DFT results

Formula, Symmetry, Case, Functional, Volume [Å³ per atom], expt.
BiF3, "P321, trigonal", no spin, r2SCAN0, 13, "BiF3 (Fm-3m): volume = 12.10 Å³/atom (295 K, diffraction)"
W7NbZn16O32, "C2, monoclinic", -, r2SCAN+U, 13, -
Pt4Ba3As4, "Immm, orthorhombic", -, DFT-r2SCAN, 24, -
Si28C3P, "I-43m, cubic", -, B3LYP, 18, -